Calculated properties

LAK predicts that antifluorite magnesium stannide (Fm3̄m) has a volume of 26.6 Å³ per atom. Experiment gives Mg2Sn (Fm-3m) a volume of 25.73 Å³/atom (diffraction). DFT (r2SCAN) gives tetragonal CaPbS₂ (P4/mmm) a volume of 25.1 Å³ per atom. DFT (LDA) gives antifluorite potassium selenide (Fm3̄m) a volume of 34.4 Å³ per atom. In experiments on K2Se (Fm-3m), the volume is 37.69 Å³/atom (diffraction). r2SCAN+rVV10 predicts that tetragonal ScAlN₂ (P4̄m2) (-2.4% (001) biaxial strain) has a volume of 12.1 Å³ per atom. DFT-PBEsol gives cubic diamond (carbon) (pressurized to 8 GPa) a volume of 5.5 Å³ per atom. In the lab, C (Fd-3m) at ambient pressure shows a volume of 5.67 Å³/atom (293 K, diffraction). DFT (r2SCAN) gives fcc niobium dihydride (-2.4% uniaxial deformation along [001]) a volume of 7.8 Å³ per atom. Measurements on unstrained NbH2 (Fm-3m) find a volume of 7.92 Å³/atom (diffraction). DFT-PBEsol predicts that hexagonal NaSnP (P6₃mc) has a volume of 25.1 Å³ per atom. DFT (LDA) gives rutile-type silica a volume of 7.7 Å³ per atom. In experiments on it, the volume is 7.75 Å³/atom (diffraction). PBE+D3(BJ) predicts that gallium phosphide has a volume of 20.3 Å³ per atom. When it is measured, the volume is 20.24 Å³/atom (diffraction). DFT (r2SCAN) predicts that trigonal SrGaGeH (P3m1) has a volume of 19.2 Å³ per atom. DFT (LDA) gives Pb2SnS2Se (I4/mmm) (-0.75% biaxial strain in the (001) plane) a volume of 24.5 Å³ per atom. DFT-PBEsol predicts that alpha-MgH2 (P42/mnm) (at 5 GPa) has a volume of 9.2 Å³ per atom. As measured, MgH2 (P42/mnm) at ambient pressure has a volume of 10.27 Å³/atom (diffraction). PET-OMAD-S (machine-learned potential) gives β-thallium a volume of 28.5 Å³ per atom. In the lab, it shows a volume of 29.25 Å³/atom (diffraction). MACE-MPA-0 (machine-learned potential) predicts that NbTaN2 (P-3m1) has a volume of 10.9 Å³ per atom. DFT-PBEsol gives rutile-type zinc fluoride (pressurized to 6 GPa) a volume of 11.1 Å³ per atom. When ZnF2 (P42/mnm) at ambient pressure is measured, the volume is 11.55 Å³/atom (diffraction). DFT-PBEsol predicts that antifluorite lithium selenide (+2% (111) biaxial strain) has a volume of 18.1 Å³ per atom. In the lab, unstrained Li2Se (Fm-3m) shows a volume of 18.05 Å³/atom (diffraction).